Simulation summary

Measurements on ZnIn2S4 (R3m) find an optical gap of 2.99 eV (from a fit that assumes a direct allowed transition, at 91 K, by optical absorption, on a single crystal). HSE06+D3(BJ) gives rhombohedral ZnIn2S4 in R3m a theoretical Eg^dir of 1.178 eV.
r2SCAN+D3(BJ) predicts that S in P-1, No. 2 (at 1 GPa) has a theoretical Eg^dir of 2.410 eV.
GW (G0W0@HSE06) gives Rb2CaHgF6 in Fm-3m a theoretical Eg^dir of 7.811 eV.
TASK predicts that Ag2Li2TiS4 in I-42m (+1% uniaxial strain along [001]) has a theoretical Eg^dir of 2.709 eV.
HSE gives ordered MgS0.6Se0.4 in Immm, No. 71 a theoretical Eg^dir of 2.890 eV and a reciprocal of the direction-averaged inverse hole effective mass of 0.554 m0.
HSE06@PBE predicts that a 2D sheet of ordered W0.5Mo0.5S1.5Te0.5 (+1.6% biaxial strain in its plane) has a theoretical Eg^dir of 1.733 eV.
r2SCAN+D3(BJ) predicts that Te2O2SeS in Pm, No. 6 (+1% biaxial strain in the (001) plane) has a theoretical Eg^dir of 1.690 eV.
In the lab, Te (P3121) shows a band gap of 0.32 eV (hexagonal, electrical conductivity). HSE gives Te in P3_121, No. 152 a theoretical Eg^dir of 1.050 eV.
r2SCAN+D4 predicts that BSe in R-3m, No. 166 (at 2 GPa) has a theoretical Eg^dir of 3.144 eV.
GGA-PBEsol gives KLu2NbO6 (potassium lutetium niobium oxide) in P2_1/c, No. 14 a theoretical Eg^dir of 3.393 eV.
In experiments on C24H12 (P21/c), the optical gap is 2.8 eV (film, 100 nm, electron energy-loss spectroscopy). non-SCC DFTB+LJ (tight binding) predicts that C24H12 in P2_1/c, No. 14 (at 2 GPa) has a theoretical Eg^dir of 2.892 eV.
GW (G0W0@r2SCAN) gives Ca4N2HCl in R-3m (on the lattice of Sr4N2HCl) a theoretical Eg^dir of 3.295 eV.
HSE06+D3(BJ) predicts that C4H4I2ZnN2 in Imma, No. 74 has a theoretical Eg^dir of 2.749 eV and a reciprocal of the direction-averaged inverse hole effective mass of 0.656 m0.
DFT-LDA gives ordered Cs2CaCl2I0.5Br1.5 in Amm2, No. 38 (+1% uniaxial strain along [010], other dimensions held) a theoretical Eg^dir of 4.079 eV.
When unstrained SiC (3C, F-43m) is measured, the smallest direct gap is 6.0 eV (298 K). HSE gives 87R-SiC in R3m, No. 160 (-2.4% biaxial strain in the (11-20) plane) a theoretical Eg^dir of 4.070 eV, a strain energy Es of 22.03 meV per atom and a direction-averaged in-plane stress σip (positive for tension) of -14.67 GPa.
M05-2X predicts that InSbSSe2 in P3m1, No. 156 has a theoretical Eg^dir of 2.870 eV and a median ħω of optical transitions of 5.883 eV.
rMS-RPBEl gives Na2MgH4 in I4/mmm a theoretical Eg^dir of 4.487 eV.
AM05 gives PbGeAs2O8 in C2/m, No. 12 a theoretical Eg^dir of 3.259 eV.
As measured, As2Se3 (phase not stated) has a smallest direct gap of 2.0 eV (single crystal, 300 K, optical absorption). HSE06+D3(BJ) predicts that As2Se3 in P-3m1, No. 164 has a theoretical Eg^dir of 0.802 eV.
GLLB-SC predicts that Na2InBiI6 (sodium indium bismuth iodide) in R3, No. 146 (+0.5% biaxial strain in the (0001) plane) has a theoretical Eg^dir of 2.801 eV.
HSE06+D3 gives C4Cl3CoO4Si in R3, No. 146 (-0.75% uniaxial strain along [11-20]) a theoretical Eg^dir of 5.435 eV, a strain energy Es of 0.038 meV per atom and a uniaxial normal stress (compression negative) of -0.024 GPa.
vdW-DF-cx gives AlNbO4 (aluminum niobium oxide) in P2_12_12, No. 18 (+0.5% biaxial strain in the (100) plane) a theoretical Eg^dir of 2.428 eV.
HSE gives LaMoSbO6 in P312, No. 149 a theoretical Eg^dir of 1.565 eV.
Experiment gives unstrained GeO2 (rutile, P42/mnm) a band gap of 4.6 eV. GGA-PBEsol predicts that alpha-PbO2-type GeO2 in Pbcn (-3% biaxial strain in the (010) plane) has a theoretical Eg^dir of 2.238 eV.